Calculated properties

Within DFT (r2SCAN), intermetallic NbPtAu (Cmcm) is found to have a volume per atom of 16 Å^3/atom.
Within DFT (r2SCAN), intermetallic La3Rh4Ga4 (C2/m) is found to have a volume per atom of 21 Å^3/atom.
Within r2SCAN+rVV10, C11H11N3 (C2) is found to have a volume per atom of 9 Å^3/atom.
Within r2SCAN+rVV10, C11H10Cl2N4OZn (Fdd2) is found to have a volume per atom of 12 Å^3/atom.
Within DFT (r2SCAN), calcium indium niobium oxide (CaInNbO5) (C2/c) is found to have a volume per atom of 15 Å^3/atom.
thallium chromium zirconium sulfide (Tl2CrZr2S6) (C2/m) was studied in DFT (r2SCAN), where its volume per atom equals 25 Å^3/atom.
cesium sodium manganese sulfide (CsNaMnS3) (Cmcm) was studied in r2SCAN+rVV10, where its volume per atom equals 25 Å^3/atom.
In experiments on C9H7NO2 (P21), the volume is 10.46 Å³/atom (294 K, diffraction). C9H7NO2 (P21) was studied in r2SCAN+rVV10, where its volume per atom equals 9 Å^3/atom.
SrCu(CO3)2 (P-1) was studied in DFT (r2SCAN), where its volume per atom equals 12 Å^3/atom.
Cs2CeInBr6 (Pmmn) was studied in r2SCAN+U, where its volume per atom equals 45 Å^3/atom.
CsRuBr6 (F-43m) was studied in r2SCAN+rVV10, where its volume per atom equals 35 Å^3/atom.
Within r2SCAN+U, Ba2CuZnCr2F14 (C2/c) is found to have a volume per atom of 13 Å^3/atom.
hafnium iridium arsenide (Hf6IrAs2) (P-62m) was studied in DFT (r2SCAN), where its volume per atom equals 19 Å^3/atom.
intermetallic VMnAl (P4/nmm) was studied in DFT (r2SCAN), where its volume per atom equals 14 Å^3/atom.
Within DFT (r2SCAN), intermetallic Sc4Ag2ZnAl (R-3m) is found to have a volume per atom of 20 Å^3/atom.
intermetallic Ti2NiZn3 (P6/mmm) was studied in DFT (r2SCAN), where its volume per atom equals 14 Å^3/atom.
Hg6Ge2O7 (C2/m) was studied in DFT (r2SCAN), where its volume per atom equals 18 Å^3/atom.
Within r2SCAN+U, calcium nickel oxide (CaNi4O6) (Cmcm) is found to have a volume per atom of 10 Å^3/atom.
Within r2SCAN+rVV10, potassium yttrium beryllium telluride (KYBeTe3) (Cmcm) is found to have a volume per atom of 31 Å^3/atom.
cesium lithium bromide (CsLi2Br3) (Pbcn) was studied in r2SCAN+rVV10, where its volume per atom equals 30 Å^3/atom.
Within r2SCAN+U, magnesium iron vanadium oxide (Mg2FeV3O11) (P-1) is found to have a volume per atom of 12 Å^3/atom.
sodium bismuth cadmium oxide (NaBiCd2O4) (I-4m2) was studied in DFT (r2SCAN), where its volume per atom equals 14 Å^3/atom.
intermetallic V6IrAl (Amm2) was studied in DFT (r2SCAN), where its volume per atom equals 13 Å^3/atom.
Within DFT (r2SCAN), intermetallic FeAuAl2 (P4/mmm) is found to have a volume per atom of 14 Å^3/atom.
Within r2SCAN+rVV10, C24H16Cd2N18 (P-1) is found to have a volume per atom of 11 Å^3/atom.
Within DFT (r2SCAN), sodium lead protactinium oxide (Na2PbPa2O7) (Imm2) is found to have a volume per atom of 16 Å^3/atom.
calcium tantalum fluoride (CaTa2F11) (Ibam) was studied in DFT (r2SCAN), where its volume per atom equals 14 Å^3/atom.
sodium manganese chromium sulfide (Na4Mn3CrS8) (C2/m) was studied in DFT (r2SCAN), where its volume per atom equals 18 Å^3/atom.
lanthanum magnesium copper germanide (LaMgCu2Ge2) (P-3m1) was studied in DFT (r2SCAN), where its volume per atom equals 18 Å^3/atom.
Within DFT (r2SCAN), ScZrRuRh (F-43m) is found to have a volume per atom of 17 Å^3/atom.
Within DFT (r2SCAN), YBiPuO2 (I4mm) is found to have a volume per atom of 20 Å^3/atom.
intermetallic SrCa3Pt (Cmmm) was studied in DFT (r2SCAN), where its volume per atom equals 35 Å^3/atom.